1. Ru2O3 (space group C2/c), on the lattice of Nb2O3: SCAN density of states within about 0.2 eV of the Fermi level 0.507 states/eV per atom
2. VWSiN (space group Pmm2, No. 25): r2SCAN+D3(BJ)-ATM density of states within about 0.2 eV of the Fermi level 0.514 states/eV per atom, mean Fermi velocity 2.979 10⁵ m/s, Drude plasma energy (mean over directions) 3.454 eV, resistivity times mean free path, ρλ (mean over directions) 15.63 10⁻¹⁶ Ω m²
3. Zr4NiRu (space group I422): DFT-r2SCAN density of states within about 0.2 eV of the Fermi level 1.166 states/eV per atom
4. Ba2N2F (space group C2/c), +2% biaxial strain in the (001) plane: OFR2 density of states within about 0.2 eV of the Fermi level 0.396 states/eV per atom
5. Ni2C (space group I4/mcm): PBEsol+SOC density of states within about 0.2 eV of the Fermi level 0.410 states/eV per atom
6. IrCoGe₂ (space group Pmn2₁, No. 31), +1% strain applied along the [010] axis: DFT-HSE06 (remark: doubtful: it relaxed to a cell whose proportions differ from the given one's by over 8%) density of states within about 0.2 eV of the Fermi level 0.185 states/eV per atom, energy relative to the unstrained cell 0.950 meV/atom, uniaxial stress, positive in tension 2.357 GPa
7. WMoGe4 (space group C2/m): rev-vdW-DF2 density of states within about 0.2 eV of the Fermi level 0.252 states/eV per atom
8. AlZr₅ (space group Cmmm, No. 65): r2SCAN-L density of states within about 0.2 eV of the Fermi level 1.099 states/eV per atom
9. Ru₂YP₂ (space group I4/mmm, No. 139), fixed ScRu₂P₂ cell: r2SCAN+rVV10 density of states within about 0.2 eV of the Fermi level 0.336 states/eV per atom
10. FeCoB₂ (space group Amm2, No. 38): revTPSS density of states within about 0.2 eV of the Fermi level 0.597 states/eV per atom, mean Fermi velocity 2.165 10⁵ m/s, spin polarisation near the Fermi level -34.29 %, largest spin moment on one atom 1.096 μB
11. Ga₅N₃P₂ (space group R3m, No. 160): TM density of states within about 0.2 eV of the Fermi level 0.046 states/eV per atom
12. W₂VZr (space group P4/mmm, No. 123), fixed NbVW₂ cell: LAK density of states within about 0.2 eV of the Fermi level 1.177 states/eV per atom, mean Fermi velocity 4.456 10⁵ m/s
13. ZrScS (space group P4/nmm, No. 129): WC (remark: doubtful: the cell may not be fully relaxed) density of states within about 0.2 eV of the Fermi level 0.708 states/eV per atom
14. niobium(IV) fluoride (space group I4/mmm, No. 139), +1% strain applied along the [100] axis: r2SCAN+rVV10 density of states within about 0.2 eV of the Fermi level 0.421 states/eV per atom, energy relative to the unstrained cell 1.135 meV/atom, uniaxial stress, positive in tension 2.909 GPa
15. Zr₂S (space group P6₃/mmc, No. 194), +0.75% strain applied along the [0001] axis: DFT-HSE06 density of states within about 0.2 eV of the Fermi level 0.326 states/eV per atom, energy relative to the unstrained cell 0.808 meV/atom, uniaxial stress, positive in tension 1.750 GPa
16. Ag₃Sb (space group Pmmn, No. 59): HSE12 density of states within about 0.2 eV of the Fermi level 0.111 states/eV per atom
17. GaMn₂Ti (space group Fm3̄m, No. 225): r2SCAN+rVV10 (remark: doubtful) density of states within about 0.2 eV of the Fermi level 0.722 states/eV per atom, mean Fermi velocity 4.090 10⁵ m/s, spin polarisation near the Fermi level -24.75 %, largest spin moment on one atom 3.184 μB
18. L1₂-ordered AgPt₃, +1% strain applied along the [110] axis: DFT-PBEsol (remark: doubtful) density of states within about 0.2 eV of the Fermi level 0.916 states/eV per atom
19. Cu3Au-type Ni₃Mn, -2% strain applied along the [110] axis: DFT-r2SCAN density of states within about 0.2 eV of the Fermi level 0.481 states/eV per atom, mean Fermi velocity 4.630 10⁵ m/s, spin polarisation near the Fermi level -23.67 %, largest spin moment on one atom 3.594 μB, energy relative to the unstrained cell 4.186 meV/atom, uniaxial stress, positive in tension -6.175 GPa [expt.: unstrained Ni3Mn (Pm-3m): ordered moment = 3.18 μB (powder, for Mn, ordered, W = 0.905, neutron diffraction)]
20. MoNbV₂Si₄ (space group Pmm2, No. 25): DFT (LDA) density of states within about 0.2 eV of the Fermi level 0.613 states/eV per atom
21. 4H-Ag (space group P63/mmc), +2.4% uniaxial strain along [11-20], other dimensions held: r2SCAN+D3(BJ) density of states within about 0.2 eV of the Fermi level 0.265 states/eV per atom, mean Fermi velocity 14.17 10⁵ m/s, energy relative to the unstrained cell 4.735 meV/atom, uniaxial stress, positive in tension 3.550 GPa
22. CdSc2InN (space group P4/mmm): rev-vdW-DF2 density of states within about 0.2 eV of the Fermi level 0.443 states/eV per atom
23. GaNi₂Cd (space group P4/mmm, No. 123), fixed MgNi₂Ga cell: r2SCAN+rVV10 density of states within about 0.2 eV of the Fermi level 0.506 states/eV per atom, mean Fermi velocity 5.663 10⁵ m/s
24. Fe₂Sr₂OS₂F₂ (space group I4/mmm, No. 139): DFT-r2SCAN density of states within about 0.2 eV of the Fermi level 0.245 states/eV per atom, spin polarisation near the Fermi level -99.68 %, largest spin moment on one atom 3.433 μB [expt.: ordered moment = 3.3 μB (for Fe, 12 K, neutron powder diffraction)]
25. Li2CuAs (space group P63/mmc): HSEsol density of states within about 0.2 eV of the Fermi level 0.055 states/eV per atom
26. ruthenium(IV) sulfide (space group P4₂/mnm, No. 136): HSE12s density of states within about 0.2 eV of the Fermi level 0.296 states/eV per atom
27. Zr₄Ti₂N₃ (space group Cm, No. 8): DFT-PBEsol density of states within about 0.2 eV of the Fermi level 0.797 states/eV per atom, shear modulus (Hill average) 88.37 GPa, Young's modulus (Hill average) 229.0 GPa, Poisson's ratio (Hill average) 0.296, longitudinal speed of sound in a polycrystal 6.867 km/s, transverse speed of sound in a polycrystal 3.697 km/s
28. Al₄Ga₃Zn (space group Imm2, No. 44): v2-sregTM density of states within about 0.2 eV of the Fermi level 0.358 states/eV per atom
29. Ti2Mo2Rh (space group I4/mmm): DFT-r2SCAN density of states within about 0.2 eV of the Fermi level 0.417 states/eV per atom, Drude plasma energy (mean over directions) 3.836 eV, Drude plasma energy (in the basal plane) 4.404 eV, resistivity times mean free path, ρλ (mean over directions) 18.11 10⁻¹⁶ Ω m², resistivity times mean free path, ρλ (in the basal plane) 13.45 10⁻¹⁶ Ω m²
30. ScTaC2 (space group R-3m): DFT-PBEsol density of states within about 0.2 eV of the Fermi level 0.148 states/eV per atom, shear modulus (Hill average) 183.1 GPa, Young's modulus (Hill average) 440.7 GPa, elastic constant C11 499.2 GPa, elastic constant C12 121.8 GPa, elastic constant C13 133.1 GPa
31. Al₅RhTi (space group P4/mmm, No. 123): DFT-HSE06 (remark: doubtful: the k-mesh, or the interpolation on it, may be too coarse) density of states within about 0.2 eV of the Fermi level 0.283 states/eV per atom
32. Al₆Ga₂Mn (space group P6̄2m, No. 189): AM05 density of states within about 0.2 eV of the Fermi level 0.344 states/eV per atom